Calculated properties

crystal; space group; case; method; result; lab value
tetragonal LaNiBN; P4/nmm; biaxial ε_∥ = +1.5%, (100) plane; PET-MAD-S 1.6 (machine-learned potential); "E(ε) − E(0) 3.618 meV/atom; average in-plane stress (tensile positive) 2.993 GPa"; -
Ge3Bi2Te6; R3m; -; rev-vdW-DF2; V/N 30.7 Å^3/atom; volume = 28.37 Å³/atom (diffraction)